Cr5Ir (P4/mmm), at 2 GPa
functional: PBEsol+SOC
remark: doubtful
total magnetic moment per atom: 0.10 μB per atom

Hf3Ir5 intermetallic (Pbam, no. 55)
functional: r²SCAN+rVV10
remark: doubtful: the average over energy may be far from the value at the Fermi level itself, and can even change the other way
near-Fermi-level density of states (DOS, window half-width ≈ 0.4 eV): 0.383 states/eV per atom

Ba2CaTaO6 (barium calcium tantalum oxide) (C2/m, no. 12)
functional: GGA-PBEsol
near-Fermi-level density of states (DOS, window half-width ≈ 0.2 eV): 0.969 states/eV per atom

HfSnTe4 (hafnium tin telluride) (P-3m1, no. 164), 8 GPa
functional: r²SCAN+D3(BJ)
near-Fermi-level density of states (DOS, window half-width ≈ 0.4 eV): 0.334 states/eV per atom

HfVPt2Se8 (hafnium vanadium platinum selenide) (P2/m, no. 10), alternating spin-up and spin-down (001) planes
functional: r²SCAN+D3(BJ)
total magnetic moment per atom: 0.00 μB per atom

MnFe2PdNi2 intermetallic (Pmmm, no. 47), 3 GPa
functional: r²SCAN
total magnetic moment per atom: 0.00 μB per atom

Ta3W13 intermetallic (Amm2, no. 38), uniaxial strain ∥ [010]: -1%
functional: EAM (force field)
volume per atom: 16.1 Å³/atom

alpha-MoB2 (P6/mmm), -1% uniaxial strain along [1-100]
functional: HSE
computed electronic band gap: 0.00 eV
experiment: unstrained MoB2 (hexagonal, P6/mmm): band gap 0 eV (metallic, no gap)

YZnPb intermetallic (P63/mmc, no. 194), -2.25% (11-20) biaxial strain, out-of-plane dimension fixed
functional: HSE
computed electronic band gap: 0.00 eV

Ca5Ag4Al intermetallic (P4/mmm, no. 123)
functional: GGA-PBEsol
volume per atom: 24.3 Å³/atom

CoFCl (P21/m, no. 11), 90° spin-spiral state
functional: rev-vdW-DF2
total magnetic moment per atom: 0.00 μB per atom

ScPd2Ni intermetallic (P4/mmm, no. 123), alternating spin-up and spin-down (110) planes
functional: BEEF-vdW
total magnetic moment per atom: 0.00 μB per atom

MoW3Te8 (Cm)
functional: r²SCAN+D3(BJ)
near-Fermi-level density of states (DOS, window half-width ≈ 0.4 eV): 0.238 states/eV per atom
ΔE relative to the Pm configuration: -0.339 meV atom⁻¹

AlBNP (P3m1, no. 156)
functional: r²SCAN+rVV10
length of lattice vector a: 3.059 Å
c-axis length: 15.87 Å
density: 3.206 g/cm³
average nearest-neighbor distance: 1.816 Å

C12H12N2Te2 (P-1, no. 2)
functional: r²SCAN0
computed electronic band gap: 3.00 eV

CsGeBi (P63mc, no. 186)
functional: r²SCAN
formation enthalpy: -0.23 eV atom⁻¹

palmierite-type Sr3V2O8, +2% isotropic strain within the (10-10) plane
functional: r²SCAN
computed electronic band gap: 3.97 eV
experiment: unstrained Sr3V2O8 (R-3m): band gap 3.75 eV (powder, UV-vis diffuse reflectance)

Pd4ZnAg2 intermetallic (Immm, no. 71)
functional: r²SCAN
formation enthalpy: -0.21 eV atom⁻¹

MgCd2WN4 (magnesium cadmium tungsten nitride) (I-42m, no. 121)
functional: MS-B86bl
harmonic average of the effective mass of holes over crystal directions: 2.294 m_0

ScInAlN3 (scandium indium aluminum nitride) (P3m1, no. 156), uniaxial strain ∥ [0001]: -1.2%
functional: GGA-PBEsol
volume per atom: 13.3 Å³/atom

Sn2Ge3C (P3m1, no. 156)
functional: mBEEF
near-Fermi-level density of states (DOS, window half-width ≈ 0.2 eV): 0.084 states/eV per atom

ordered GaTe0.5S0.5 (P-3m1, no. 164), uniaxial strain ∥ [1-100]: +0.8%
functional: HSE06+D3
⟨ε_⊥⟩: -0.128 %

InAl2P3 (indium aluminum phosphide) (C2/m, no. 12), 0.5 GPa
functional: HSE
computed E_g (direct): 1.312 eV

WCo4Ga3 intermetallic (P4/mmm, no. 123)
functional: OFR2
formation enthalpy: -0.20 eV atom⁻¹